Calculated properties

WNiSi (No. 62), (001) facet, 6.9 Å slab / GGA-PBEsol / work function Φ: 4.48 eV
Ta5Pd (No. 65) / optPBE-vdW / density of states within about 0.4 eV of the Fermi energy: 0.954 states/eV per atom
Ag3Cu3Sn2 (No. 99) / r²SCAN / cell parameter a: 4.114 angstrom / c-axis length: 7.813 angstrom
FeCo4Ni8 (No. 12), (110) facet, 9.5 Å slab / HISS (remark: doubtful: it includes the strain energy of another functional's geometry) / surface energy: 1.19 J m⁻²
HfTiNiSi2 (No. 119), Zr_Hf, 1-in-5 replacement / HSE / substitutional energy: -0.39 eV
TiTa2AlC2 (P63/mmc) / HSE / density of states within about 0.4 eV of the Fermi energy: 0.233 states/eV per atom
GaTe (No. 166), ultrathin sheet, 2-layer stack / HISS / computed minimum vertical band gap: 2.225 eV; vs experiment: GaTe (P63/mmc): smallest direct gap 1.45 eV (film, optical transmission)
Ag2CdSiS4 (Pmn21), Bi substituting for Si, 1 in 4 / DFT-LDA / computed largest Eg near the Fermi energy: 0.833 eV / computed occupied-unoccupied gap: 0.000 eV; vs experiment: undoped Ag2CdSiS4 (Pmn21): band gap 2.56 eV (powder, diffuse reflectance)
Cu3Au-type PdCu3, (311) facet, 6.6 Å slab / mBEEF / work function Φ: 4.67 eV
FeSO4 (Pmn21), (100) surface, 8.9 Å film / r²SCAN (remark: not the ground state) / IP: 5.35 eV
RhNi (No. 141), neutral Vac_Rh, in the rhodium-rich limit, using a cell of 36 atoms / r²SCAN / defect formation energy: 1.86 eV
SnSb3 (No. 166), Al_Sb, 1-in-24 replacement / HSE / substitutional energy: 0.64 eV